Simulation summary

tetragonal Ba2CoTaO6 (space group I4/mmm) by r2SCAN+U -> heat of formation -2.83 eV atom⁻¹
orthorhombic Hg2CdSe2Cl2 (space group Ibam), no spin by DFT (PBE) -> heat of formation -0.57 eV atom⁻¹
monoclinic Cs4Si5 (space group Cm), no spin by r2SCAN meta-GGA -> heat of formation -0.07 eV atom⁻¹
monoclinic bromine chloride (BrCl) (space group P2) by r2SCAN+rVV10 -> heat of formation 0.01 eV atom⁻¹
rhombohedral La3SnSe3 (space group R3c) by r2SCAN+rVV10 -> heat of formation -1.90 eV atom⁻¹
BaRuH8 (space group I-4m2) by r2SCAN meta-GGA -> heat of formation -0.33 eV atom⁻¹
tetragonal CsYb2I5 (space group I4/mcm) by r2SCAN+rVV10 -> heat of formation -1.71 eV atom⁻¹
trigonal Li2SnSe3 (space group P-31m) by r2SCAN+rVV10 -> heat of formation -0.92 eV atom⁻¹
monoclinic CsV2P5O16 (space group Pc) by r2SCAN+U -> heat of formation -2.54 eV atom⁻¹
EuAuCd (space group Pnma) by DFT (PBE) -> heat of formation -0.65 eV atom⁻¹
tetragonal BaFeSb2 (space group P4/nmm) by DFT (PBE) -> heat of formation -0.45 eV atom⁻¹
C2N2S2 (space group C2) by r2SCAN+D4 -> heat of formation 0.56 eV atom⁻¹
rhombohedral RbTlO2 (space group R-3m) by r2SCAN meta-GGA -> heat of formation -1.12 eV atom⁻¹
cubic Ni3Te4 (space group Fd-3m) by DFT (PBE) -> heat of formation -0.20 eV atom⁻¹
rhombohedral Eu2HBr4 (space group R-3m) by r2SCAN meta-GGA -> heat of formation -1.97 eV atom⁻¹
trigonal Cs2NiGeBr6 (space group P-3m1) by r2SCAN meta-GGA -> heat of formation -1.24 eV atom⁻¹
cubic Ru2CrSi (space group Fm-3m) by DFT (PBE) -> heat of formation -0.42 eV atom⁻¹
tetragonal RbMg4Bi3 (space group P4/mmm) by DFT (PBE) -> heat of formation -0.36 eV atom⁻¹
CoCO3 (space group R-3c) by DFT (PBE) -> heat of formation -1.09 eV atom⁻¹; vs experiment: formation enthalpy = -170.8 kcal/mol (sphaerocobaltite, 298 K)
monoclinic Ag2ScVS4 (space group C2/m) by r2SCAN meta-GGA -> heat of formation -1.08 eV atom⁻¹
monoclinic chromium tetrafluoride (CrF4) (space group P21/c) by r2SCAN+U -> heat of formation -2.57 eV atom⁻¹; vs experiment: CrF4 (P42/mnm): formation enthalpy = -1203 kJ/mol, or -2.493 eV per atom (give or take 0.027, at 298 K, from gas-phase and heterogeneous equilibria)
tetragonal LiBiF4 (space group P4/nbm) by r2SCAN+U -> heat of formation -2.80 eV atom⁻¹
Li5Ru4Rh6Si5 (space group I4/mmm) by r2SCAN meta-GGA -> heat of formation -0.66 eV atom⁻¹
CoSeI (space group Pmmn) by r2SCAN+rVV10 -> heat of formation -0.24 eV atom⁻¹
orthorhombic Ca2Pd4GaGe (space group Pmn21) by DFT (PBEsol) -> heat of formation -0.77 eV atom⁻¹
tetragonal Li2BaTe2 (space group I4/mmm) by HSEsol -> heat of formation -1.49 eV atom⁻¹
orthorhombic Cs3NaTe (space group Cmc21) by DFT (PBE) -> heat of formation -0.54 eV atom⁻¹
hexagonal CaNi2B (space group P6222) by DFT (PBE) -> heat of formation -0.27 eV atom⁻¹
monoclinic Li4NiFe3O8 (space group C2/m) by r2SCAN+U -> heat of formation -1.81 eV atom⁻¹
SrCdGe (space group P63/mmc), no spin by r2SCAN meta-GGA -> heat of formation -0.57 eV atom⁻¹
tetragonal Li2Co4O5 (space group I-4m2) by r2SCAN meta-GGA -> heat of formation -1.32 eV atom⁻¹
Cr2WMoO8 (space group P2) by r2SCAN meta-GGA -> heat of formation -2.27 eV atom⁻¹